PET-OMat-S+D3(BJ) (machine-learned potential) gives tetragonal LiAgGa2S4 (I-42m, #121) (biaxially strained by -1.2% in the (001) plane) a cell volume per atom of 20.0 A^3/atom.

PET-MAD-S 1.6 (machine-learned potential) predicts that orthorhombic TiMoSi2 (Pmmm, #47) has a cell volume per atom of 14.2 A^3/atom.

PET-OMat-S (machine-learned potential) predicts that PtNi3CuAl3 (P4mm) has a cell volume per atom of 12.4 A^3/atom.

DFT (PBE) predicts that monoclinic EuZnAlP2 (P2/m, #10) has a cell volume per atom of 19.8 A^3/atom.

DFT-LDA predicts that CdCuO2 (P-4m2) has a cell volume per atom of 11.3 A^3/atom.

CHGNet 0.3.0 (machine-learned potential) predicts that tetragonal La2TiGaO6 (P4/mmm, #123) (15 GPa) has a cell volume per atom of 11.4 A^3/atom.

vdW-DF-cx gives Ag2Cd (I4/mmm) (+0.75% biaxial strain in the (001) plane) a cell volume per atom of 18.0 A^3/atom.

DFT (PBE) predicts that rhombohedral HgRuP2 (R3m, #160) has a cell volume per atom of 21.2 A^3/atom.

GFN1-xTB (tight binding) predicts that rhombohedral Co4GeSi3 (R3, #146) (biaxially strained by -1% in the (0001) plane) has a cell volume per atom of 11.5 A^3/atom.

DFT (PBEsol) gives hexagonal MgCuO2 (P-6m2, #187) a cell volume per atom of 10.8 A^3/atom.

Experimentally, ZrSiSe (P4/nmm) has a volume of 18.30 Å³/atom (diffraction). PET-MAD-S 1.6+D3(BJ) (machine-learned potential) predicts that ZrSiSe (P4/nmm) has a cell volume per atom of 18.4 A^3/atom.

As measured, unstrained Cu2GeSe3 (Cc) has a volume of 21.48 Å³/atom (293 K, diffraction). DFT-LDA gives orthorhombic copper germanium selenide (biaxially strained by +1% in the (001) plane) a cell volume per atom of 21.2 A^3/atom.

DFT (PBEsol) gives rhombohedral Ag4Se3 (R-3m, #166) a cell volume per atom of 20.1 A^3/atom.

In experiments on unstrained TiO2 (P42/mnm), the volume is 10.38 Å³/atom (diffraction). rigid-ion Morse (force field) gives rutile (titanium(IV) oxide) (biaxially strained by -0.75% in the (100) plane) a cell volume per atom of 10.4 A^3/atom.

DFT (PBE) predicts that hexagonal cesium trichlorotitanate(III) (P63/mmc, #194) (biaxially strained by -1.5% in the (0001) plane) has a cell volume per atom of 27.9 A^3/atom.

MACE-MPA-0 (machine-learned potential) gives Pb3CdSn2S6 (Cmmm) (+0.75% biaxial strain in the (100) plane) a cell volume per atom of 25.8 A^3/atom.

Experiment gives ZnSe (F-43m) a volume of 22.76 Å³/atom (diffraction). DFT-LDA gives tetragonal zinc monoselenide (P4/nmm, #129) a cell volume per atom of 20.5 A^3/atom.

PET-OMat-S (machine-learned potential) gives In3Ga (Cmmm) (-3% biaxial strain in the (100) plane) a cell volume per atom of 24.9 A^3/atom.

PET-OMAD-S (machine-learned potential) gives tetragonal Cs2InBiCl6 (P4/mmm, #123) a cell volume per atom of 34.3 A^3/atom.

In experiments on LiTaO3 (R3c), the volume is 10.56 Å³/atom (diffraction). DFT (PBEsol) gives orthorhombic lithium metatantalate (Cmcm, #63) a cell volume per atom of 14.0 A^3/atom.

Experimentally, MoP (P-6m2) has a volume of 14.35 Å³/atom (diffraction). DFT (PBE) predicts that MoP (P-6m2) has a cell volume per atom of 14.5 A^3/atom.

DFT (PBEsol) predicts that GeWO5 (I4mm) (at 1.5 GPa) has a cell volume per atom of 15.9 A^3/atom.

PET-OMAD-S (machine-learned potential) gives trigonal In3AlGa2P3As3 (P31m, #157) (biaxially strained by -1% in the (0001) plane) a cell volume per atom of 23.7 A^3/atom.

DFT-LDA gives Sn7Si (P3m1) (+0.75% biaxial strain in the (0001) plane) a cell volume per atom of 31.5 A^3/atom.